Computed values

Pt4Zn2InGa [Amm2] was studied in GGA-PBEsol, where its volume equals 15 Å³/atom. The (110) surface of MgLaCuZn [F-43m] (7.3 Å film) was studied in MS-PBEl, where its work function equals 3.0 eV. the CaZn(11-20) surface [R-3m, #166] (film thickness 6.5 Å) was studied in GGA-PBEsol, where its density of states within about 0.2 eV of the Fermi level equals 0.890 states/eV per atom. Within r²SCAN, a neutral Al vacancy (next to 1 N) in Al3N2As [P63mc] (48-atom cell) is found to have a density of states within about 0.4 eV of the Fermi level of 0.067 states/eV per atom. Within HSE03, the CaRuCuSi2(100) surface [I-4m2, #119] (film thickness 9.9 Å) (remark: doubtful: it includes the strain energy of another functional's geometry) is found to have a surface energy of 1.5 J/m2. A cadmium-on-platinum substitution (Cd_{Pt}) in L11 PtCu (dopant: Cd, 6.25%) was studied in r²SCAN, where its density of states within about 0.4 eV of the Fermi level equals 0.462 states/eV per atom. the ScSeS(110) surface [P-1, #2] (film thickness 11.5 Å) was studied in HSE, where its ionization energy equals 6.5 eV. K2Na2PbO4 [C2/m, #12] was studied in GGA-PBEsol (remark: doubtful), where its hole mass (harmonic mean over directions) equals 1.599 m_e. Within HSE12, the SrInAlTe4(100) surface [P4/nbm, #125] (film thickness 8.2 Å) is found to have an ionization energy of 6.3 eV. A neutral missing zirconium atom (v_{Zr}) in ZrRuAl [P31m, #157] (supercell size: 27 atoms, reference: pure elements) was studied in SCAN (remark: doubtful: it includes the strain energy of another functional's geometry), where its defect formation energy equals 4.1 eV. A neutral missing barium atom (v_{Ba}) (next to 4 Au and 3 Cu) in Ba2AuCu [Pmc2_1, #26] (32-site supercell) was studied in LDA, where its density of states within about 0.4 eV of the Fermi level equals 0.625 states/eV per atom. the AgInSe2(010) surface [Pna2_1, #33] (film thickness 12.8 Å) was studied in HSE, where its electron affinity equals 4.5 eV. Li2CdGeS4 [Fmm2] was studied in PET-MAD-S 1.6 (machine-learned potential), where its volume equals 21 Å³/atom. When Li2CdGeS4 (Pmn21) is measured, the volume is 21.10 Å³/atom (296 K, diffraction). Within HSE, a hafnium-on-zirconium substitution (Hf_{Zr}) in ZrNi2Si2 [P4/nmm, #129] (sublattice concentration 1/8) (remark: doubtful: it includes the strain energy of another functional's geometry) is found to have a substitution energy of 0.4 eV. Within AM05, Na2AgCl3 [I4/mmm, #139] is found to have a hole mass (harmonic mean over directions) of 0.756 m_e, a shear modulus (Hill average) of 12.44 GPa, a Young's modulus (Hill average) of 32.53 GPa, an elastic constant C11 of 43.51 GPa and an elastic constant C12 of 23.98 GPa. Within BEEF-vdW, Ni3Ag6InSb [Cm, #8] is found to have a density of states within about 0.4 eV of the Fermi level of 0.493 states/eV per atom. Within GGA-PBEsol, Fe2Sb2SeS [P-1, #2] is found to have an energy of mixing from FeSbSe and FeSbS in the P21/c structure of 9.646 meV/atom. A manganese-on-aluminum substitution (Mn_{Al}) (site 1 of 2) in SrAl4O7 [C2/c, #15] (sublattice concentration 1/8) was studied in M05-2X, where its calculated widest gap near the Fermi level equals 7.700 eV, its calculated gap between filled and empty levels equals 7.700 eV, its net spin moment of the cell equals 4 μB and its largest spin moment on one atom equals 3.704 μB. Experimentally, SrAl4O7 (C2/c) has an optical gap of 5.11 eV (powder, doped with 15% Dy3+, combustion synthesis, UV absorption). Within HSE, arsenopyrite-type IrN2 is found to have a mean distance from N to its nearest neighbour of 1.413 Å. Within GGA-PBEsol, the In3Al2As4Sb(100) surface [Imm2, #44] (film thickness 8.5 Å) is found to have a surface energy of 0.6 J/m2. Within HSE, the Ag2PdF4(010) surface [P2_1/c, #14] (film thickness 13.1 Å) (remark: doubtful: it includes the strain energy of another functional's geometry) is found to have a surface energy of 0.2 J/m2. Within HSE12s, the (100) surface of Zr2InAl [I-4m2] (10.4 Å film) is found to have a density of states within about 0.2 eV of the Fermi level of 0.655 states/eV per atom. A molybdenum-on-vanadium substitution (Mo_{V}) in A15 V3Ge [Pm-3n, #223] (dopant: Mo, 4.17%) was studied in GGA-PBEsol, where its density of states within about 0.4 eV of the Fermi level equals 1.234 states/eV per atom. A neutral missing iron atom (v_{Fe}) in MnFe2Co3Ni6 [P2/m, #10] (supercell size: 24 atoms, reference: pure elements) was studied in LDA (remark: doubtful: it includes the strain energy of another functional's geometry), where its defect formation energy equals 2.6 eV.